DFT results

Crystal	Space group	System	Functional	Result	measured
KTaO3	Pm-3m	+2.4% biaxial strain in the (001) plane	DFT-PBE	calculated electronic band gap 1.96 eV	unstrained KTaO3 (Pm-3m): band gap 3.6 eV (powder, diffuse reflectance absorption spectroscopy)
Al	Fm-3m	-	DFT (r2SCAN)	near-Fermi-level density of states (DOS, window half-width ≈ 0.2 eV) 0.357 states/eV per atom; mean carrier speed at the Fermi energy 15.35 10⁵ m/s	-